## AgAl4Ni3 (space group Cmmm), under biaxial strain of -0.75% in the (001) plane
CHGNet 0.3.0 (machine-learned potential) results
V/N: 13.1 Å3/atom

## skutterudite iridium triantimonide
SevenNet-0 (machine-learned potential) results
V/N: 25.9 Å3/atom
expt.: volume = 24.73 Å³/atom (diffraction)